DFT results

r2SCAN+rVV10 run on SnCdTe2 in P3m1, trigonal, lattice parameters set to SnZnTe2 values (remark: without LO-TO splitting) finished: top zone-centre optical mode = 186 cm^-1
r2SCAN run on Al4N3P in P3m1, trigonal, under 3 GPa finished: length of lattice vector a = 3.251 angstrom, length of lattice vector c = 10.70 angstrom, calculated density = 3.066 g cm⁻³, average nearest-neighbor distance = 1.934 angstrom, distance from aluminum to the closest atom in its first coordination shell = 1.885 angstrom, longest Al–X distance (X = first-shell neighbor) = 1.949 angstrom
r2SCAN run on Ni3RhAl6 in Amm2 finished: E_form = -0.62 eV/atom
PBEsol run on Yb2O2Se in P-3m1, trigonal (remark: doubtful) finished: average volume per atom = 16.4 Å3/atom; vs experiment: volume 16.41 Å³/atom (diffraction)
LDA run on Si3GeCl8 in Pm, monoclinic finished: effective mass of electrons = 0.39 m0
PBEsol run on Ti4InO2S in P-6m2, hexagonal finished: E_form = -1.69 eV/atom
vdW-DF2 run on B4N3P in Cm, monoclinic finished: E_form = -0.54 eV/atom
r2SCAN run on TaCoNiCu in Pmmm finished: calculated density = 12.22 g cm⁻³, average nearest-neighbor distance = 2.516 angstrom, length of lattice vector a = 3.408 angstrom, unit-cell parameter b = 3.702 angstrom, length of lattice vector c = 3.899 angstrom, mean Co-site bond distance (CN = 12) = 2.598 angstrom
LDA (VWN) run on Sb2O2Te in I4/mmm finished: DOS within ~0.2 eV of EF = 0.096 states/eV per atom
rigid-ion Morse (force field) run on K2NiF4-type Ca2SiO4 in I4/mmm (remark: without LO-TO splitting) finished: top zone-centre optical mode = 844 cm^-1
r2SCAN run on CuNbAl2 in P4/mmm, tetragonal (remark: without LO-TO splitting) finished: top zone-centre optical mode = 379 cm^-1
BEEF-vdW run on Zr2SSe2Te in Pm, monoclinic, +2.4% [001] uniaxial strain, lateral dimensions fixed finished: DOS within ~0.2 eV of EF = 0.097 states/eV per atom, energy difference ΔE with respect to the unstrained lattice = 4.247 meV per atom, longitudinal stress in uniaxial tension (+) or compression (−) = 2.019 GPa